Computed values

Calculations on ZrSnO4 (I-4m2) (+1.6% biaxial strain in the (001) plane) with HSE06 hybrid DFT yield a calculated smallest direct gap of 5.142 eV.
Calculations on CdZn2HgSe3Te (Cm) with r2SCANh yield a volume of 27.2 Å³ per atom.
Calculations on Cs2CaCd2S4 (C2/m) (+2.4% uniaxial strain along [100]) with DFT (PBEsol) yield a static dielectric constant of 13.3.
Calculations on BaZnSi (P-6m2) with HSE06 hybrid DFT yield a formation energy of -0.41 eV per atom.
Calculations on BaPtSe (P63/mmc) with DFT (PBEsol) yield a volume of 24.9 Å³ per atom.
Calculations on TaTiGe (I4/mmm) with DFT (PBEsol) yield a bulk modulus of 179 GPa.
With DFT (PBEsol), we obtain for Sc6PtAl2 (P-62m) a bulk modulus of 76 GPa.
With DFT (PBEsol), we obtain for PdMnO2 (R-3m) (remark: doubtful) an elastic constant C44 of 53.57 GPa, a Poisson's ratio (Hill average) of 0.330, a longitudinal speed of sound in a polycrystal of 6.210 km/s, a transverse speed of sound in a polycrystal of 3.127 km/s and an elastic Debye temperature of 477.8 K.
Calculations on beta-Li3Sb (+3.6% shear strain between [110] and [001]) with r2SCAN meta-GGA yield an energy relative to the unstrained cell of 3.583 meV/atom and a shear stress of 1.819 GPa.
Calculations on Ag2MnSnSe4 (I-42m) with SevenNet-l3i5 (machine-learned potential) yield a formation energy of -0.30 eV per atom.
Calculations on Ag3AsSe4 (P-43m) with MS2 (remark: doubtful) yield a density of states within about 0.2 eV of the Fermi level of 0.400 states/eV per atom.
With r2SCAN+rVV10, we obtain for Cr3Si-type Mo3Al a volume of 15.1 Å³ per atom.
Calculations on Sc2YN3 (Cmcm) with HSE06 hybrid DFT yield a calculated smallest direct gap of 1.035 eV and a hole mass (harmonic mean over directions) of 0.349 m_e.
With OFR2, we obtain for CdAl2GeSbAs3 (Cm) a volume of 25.1 Å³ per atom.
With DFT (PBEsol), we obtain for MgHg3ZnTe5 (R3m) an elastic constant C44 of 12.55 GPa, a Poisson's ratio (Hill average) of 0.345, a longitudinal speed of sound in a polycrystal of 3.016 km/s, a transverse speed of sound in a polycrystal of 1.467 km/s and an elastic Debye temperature of 153.1 K.
With DFT (PBEsol), we obtain for CsLiZnSe2 (I-4m2) a hole mass (harmonic mean over directions) of 0.528 m_e, a shear modulus (Hill average) of 19.35 GPa, a Young's modulus (Hill average) of 47.40 GPa, an elastic constant C11 of 65.11 GPa and an elastic constant C12 of 10.54 GPa.
With DFT (PBEsol), we obtain for K2CaCdP2 (P-4m2) (remark: doubtful) a static dielectric constant of 13.2.
With DFT (PBEsol), we obtain for Cs2SiP2 (Ibam) a mean electronic relative permittivity of 5.854 and a long-wavelength refractive index (mean over directions) of 2.420.
With LDA (VWN), we obtain for WSTe (P-3m1) (+2.4% biaxial strain in the (0001) plane, other dimensions held) a calculated smallest direct gap of 1.224 eV.
Experiment gives NbRu2Al (Fm-3m) a volume of 14.43 Å³/atom (diffraction). With r2SCAN meta-GGA, we obtain for NbRu2Al (Fm-3m) a volume of 14.6 Å³ per atom.
With HSE06+BSE, we obtain for CsBeBrCl2 (Cc) (+2.4% uniaxial strain along [100], other dimensions held) a binding energy of the lowest direct exciton of 0.905 eV, an energy of the lowest bright exciton of 5.504 eV and a refractive index at 589 nm with excitons of 1.762.
With optB88-vdW, we obtain for KCuH2 (C2/m) (+2% uniaxial strain along [001]) a calculated band gap of 1.35 eV.
With DFT (PBEsol), we obtain for BaAgPO4 (I-4) a calculated band gap of 2.41 eV.
With GW (G0W0@HSE06), we obtain for B2CS (I-42d) a calculated smallest direct gap of 2.577 eV.